Simulation summary

Q: What does DFT (PBEsol) give for the point defect As_S in Rb₃TaS₂Se₂ (Fmm2) (doped with 12.5% arsenic)?
A: The computed largest energy gap near the Fermi level is 1.590 eV and the computed E_LUMO − E_HOMO is 0.000 eV.

Task: estimate the DFT (PBEsol) result for Ba₂TiSnO₆ (Amm2).
Answer: computed largest energy gap near the Fermi level 2.275 eV and computed E_LUMO − E_HOMO 2.275 eV

Q: What does DD-r2SCANH give for BaSrAl4O8 (P-31m)?
A: The computed largest energy gap near the Fermi level is 8.162 eV and the computed E_LUMO − E_HOMO is 8.162 eV.

Task: estimate the HSE06 hybrid DFT result for the point defect K_Cs in Cs₂SrF₄ (I4/mmm) (sublattice concentration 1/10).
Answer: computed largest energy gap near the Fermi level 7.552 eV and computed E_LUMO − E_HOMO 7.552 eV

Q: What does HSEsol give for Zn₃S₂Te (Imm2)?
A: The computed largest energy gap near the Fermi level is 1.970 eV and the computed E_LUMO − E_HOMO is 1.970 eV.

Experiment gives Cd0.75Hg0.25Te (alloy, F-43m) an optical gap of 1.03 eV (film, electrodeposited, annealed at 300 C, optical absorption).
Task: estimate the HSE06 hybrid DFT result for Cd3HgTe4 (P3m1).
Answer: computed largest energy gap near the Fermi level 0.954 eV and computed E_LUMO − E_HOMO 0.954 eV

Q: What does HSE06 hybrid DFT give for RbNiInCl₆ (P312)?
A: The computed largest energy gap near the Fermi level is 4.662 eV, the computed E_LUMO − E_HOMO is 4.662 eV and the maximum site-projected spin moment is 1.702 μB.

In experiments on Cu2ZnSnSe4 (kesterite), the band gap is 1.0 eV (direct).
Task: estimate the HSE06 hybrid DFT result for stannite-type Cu₂ZnSnSe₄ (remark: doubtful).
Answer: computed largest energy gap near the Fermi level 0.750 eV

Q: What does r2SCAN meta-GGA give for Ca2SiS4 (Fddd)?
A: The computed largest energy gap near the Fermi level is 3.014 eV and the computed E_LUMO − E_HOMO is 3.014 eV.

Experiment gives InP (P63mc) a band gap of 1.42 eV (nanostructure, 300 K, photoluminescence).
Task: estimate the WC result for the point defect Re_In in wurtzite InP (P6₃mc) (sublattice concentration 1/18) (remark: doubtful).
Answer: computed largest energy gap near the Fermi level 0.366 eV

Q: What does SG4 give for CdZn₆S₇ (C2)?
A: The computed largest energy gap near the Fermi level is 1.854 eV and the computed E_LUMO − E_HOMO is 1.854 eV.

Task: estimate the sX-LDA result for Zn₇S₃Se₄ (R3m).
Answer: computed largest energy gap near the Fermi level 2.314 eV and computed E_LUMO − E_HOMO 2.314 eV

Task: estimate the DFT-LDA result for Cs3RbTe2 (P-4m2).
Answer: computed largest energy gap near the Fermi level 1.510 eV and computed E_LUMO − E_HOMO 1.510 eV

Q: What does r2SCAN meta-GGA give for the point defect S_O (4-fold site) in GdO₂ (C2/m) (sublattice concentration 1/16)?
A: The computed largest energy gap near the Fermi level is 3.429 eV and the computed E_LUMO − E_HOMO is 3.429 eV.

Task: estimate the HSE06 hybrid DFT result for the neutral point defect V_O (2-fold site) in RbNaTa₂O₆ (P4/mmm) (supercell of 30 atoms).
Answer: computed largest energy gap near the Fermi level 2.944 eV and computed E_LUMO − E_HOMO 0.000 eV

As measured, undoped Si (diamond, Fd-3m) has a band gap of 1.11 eV (298 K).
Q: What does GW (G0W0@r2SCAN) give for Fe substituting for Si in diamond cubic Si (Fd-3m) (1 in 32)?
A: The computed largest energy gap near the Fermi level is 0.891 eV and the computed E_LUMO − E_HOMO is 0.891 eV.